Calculated properties

When HfN (Fm-3m) is measured, the formation enthalpy is -373.6 kJ/mol (298 K, Kubaschewski thermochemical tables). With revTPSS, we obtain for zinc-blende hafnium nitride a formation energy of -1.45 eV/atom.